First-principles data

* SrNaP [F-43m]: PBEsol+D3 atomic volume 27.9 Å^3/atom
* AuPdTi2 [Fm-3m], on the lattice of Sc2PdAu: HSE06 magnetic moment 0.80 μB per atom
* NbCuO3 [C2/m], -1.5% biaxial strain in the (100) plane: HSE06 atomic volume 13.7 Å^3/atom [measured: unstrained NbCuO3 (C2/m): volume 13.54 Å³/atom (diffraction)]
* BaSrIn2N2 [Imma]: r2SCAN+SOC atomic volume 22.4 Å^3/atom